{"formula": "Li₃Cl₂Br", "sg": "P3m1", "case": "selenium substituting for bromine (site 1 of 2), x_Se = 12.5%", "xc": "PBE0", "calculated largest energy gap near the Fermi level [eV]": 4.242, "calculated highest occupied to lowest unoccupied eigenvalue gap [eV]": 0.000, "highest spin magnetic moment among all atomic sites [μ_B]": 0.519}
{"formula": "w-boron nitride", "case": "(112̄0)-oriented surface, film 7.6 angstroms in thickness", "xc": "HSE06@PBE", "electron affinity [eV]": 2.07, "expt.": "BN (cubic, F-43m): electron affinity -0.3 eV"}
{"formula": "scrutinyite-type tin dioxide", "case": "(001)-oriented surface, film 10.6 angstroms in thickness", "xc": "DFT (LDA)", "ionisation energy [eV]": 7.50, "expt.": "SnO2 (rutile, P42/mnm): ionisation energy 8.5 eV"}
{"formula": "iron platinum", "case": "(110) slab, around 8 angstroms thick, outermost iron swapped out for manganese", "xc": "DFT-PBEsol", "density of states within about 0.2 eV of the Fermi energy [states/eV per atom]": 0.864, "DOS spin polarization near EF [%]": -28.31, "highest spin magnetic moment among all atomic sites [μ_B]": 3.898}
{"formula": "MgCd4S4Te", "sg": "I-4m2", "xc": "PET-OMat-S+D3(BJ) (machine-learned potential)", "ΔHf [eV/atom]": -0.76}
{"formula": "Al₅P₃Sb₂", "sg": "Cm", "xc": "DFT-PBE", "calculated energy gap [eV]": 0.79}
{"formula": "lithium aluminum disulfide", "sg": "R3m", "case": "(112̄0)-oriented surface, film 9.5 angstroms in thickness", "xc": "PBE+D4", "electron affinity [eV]": 3.79}
{"formula": "ZnAg₃", "sg": "P6₃/mmc", "case": "copper substituting for zinc, x_Cu = 25%", "xc": "PBEsol+D3", "density of states within about 0.4 eV of the Fermi energy [states/eV per atom]": 0.292}
{"formula": "Pt₆SeS₅Te₆", "sg": "P31m", "xc": "PBE+D3(BJ)", "calculated energy gap [eV]": 0.00}
{"formula": "reidite (zirconium silicate)", "sg": "I4₁/a", "case": "(001)-oriented surface, film 5.3 angstroms in thickness", "xc": "PBE+rVV10L", "remark": "doubtful: it includes the strain energy of another functional's geometry", "surface energy γ [J/m²]": 1.10}
{"formula": "WTi₃Si₄", "sg": "Pmm2", "case": "neutral vacant tungsten site, 32 atoms per supercell, pure elements as reference", "xc": "DFT-PBE", "defect formation enthalpy ΔHf [eV]": 1.70}
{"formula": "sodium tetraiodoaluminate", "sg": "Pnma", "xc": "DFT-r2SCAN", "lattice parameter along the a axis [angstrom]": 14.91, "unit-cell edge length b [angstrom]": 8.220, "length of lattice vector c [angstrom]": 8.235, "expt.": "a = 15.051, b = 8.13, c = 8.098 Å (diffraction, on the paper's own axes)"}